Simulation summary

- alpha-V2O5 in Pmmn, #59: optB86b-vdW unit-cell parameter a 3.545 Å, b 11.618 Å, c 4.317 Å; vs experimental value: a = 11.51, c = 4.37 Å (single crystal, on the paper's own axes)
- Ba2YGaTe5 in Cmc2_1, #36, on the r2SCAN+rVV10 structure: r²SCAN0 calculated E_g^dir 1.88 eV; vs experimental value: band gap = 1.08 eV (powder, diffuse reflectance)
- Be4Si2O7(OH)2 in Cmc2_1, #36: AM05 bulk modulus B 66 GPa; vs experimental value: bulk modulus = 72 GPa (bertrandite, high-pressure X-ray diffraction)
- chalcopyrite AgGaSe2, on the r2SCAN structure: HLE17 calculated electronic band gap 1.1 eV; vs experimental value: band gap = 1.8 eV (chalcopyrite, 298 K)